[HSEsol] EuBiW2O9 (Pnma): ΔEf = -2.25 eV/atom
[revPBE] rutile titania (P4₂/mnm, #136) (remark: of the electrons alone, at long wavelengths): refr. index = 2.80, birefringence magnitude = 0.297 [experiment: refractive index = 2.903 (rutile, at 589 nm, higher of two principal indices), size of the birefringence = 0.287 (rutile, mean value)]
[optB86b-vdW] defect chalcopyrite zinc gallium selenide: theoretical lowest direct bandgap = 1.36 eV [experiment: band gap = 2.47 eV (powder, 295 K, diffuse reflectance)]
[PBE0] Ag₂GeS₃ (Cmc2₁, #36): theoretical lowest direct bandgap = 2.52 eV [experiment: smallest direct gap = 2.13 eV (powder, UV-vis diffuse reflectance)]
[HSE06+D3] triclinic copper(II) tungstate: theoretical lowest direct bandgap = 3.59 eV
[B3LYP] ZrGeTe₄ (Cmc2₁, #36) (remark: it relaxed far from the starting structure): volume = 58.4 Å³/atom [experiment: volume = 29.04 Å³/atom (150 K, diffraction)]
[DFT (LDA)] Li2Mo2O5(SeO3)2 (Pmn21): ΔEf = -1.88 eV/atom
[r2SCAN0] NiCr2O4 (Fd-3m): theoretical lowest direct bandgap = 5.46 eV [experiment: optical gap = 1.8 eV (spinel, ceramic, 298 K, UV-Vis absorption)]
[DFT-PBE] monoclinic chromium monosulfide: theoretical band gap = 0.00 eV
[BLYP] cadmium tetraphosphide (P2₁/c, #14): ΔEf = -0.09 eV/atom
[LAK] cubic ruthenium diselenide: lattice parameter a = 6.081 Å [experiment: a = 5.934 Å (pyrite)]
[HSE06+D3] wurtzite copper(I) hydride: bulk modulus K = 123 GPa [experiment: bulk modulus = 72 GPa (wurtzite, powder, equation of state from earlier experiment)]